Computed values

| crystal | symmetry | case | functional | V/N [A^3/atom] | experiment |
|---|---|---|---|---|---|
| BaN₃Re | Cmcm | - | HSE | 16.1 | - |
| pyrochlore-type scandium disilicate | - | -1% biaxial strain in the (111) plane | GGA-PBEsol | 9.0 | unstrained Sc2Si2O7 (C2/m): volume = 11.47 Å³/atom (diffraction) |
| Cu₂GeSeTe₂ | Cmc2₁ | - | r²SCAN | 25.0 | - |
| Cd₆SeTe₅ | Cm | - | HSE | 34.2 | - |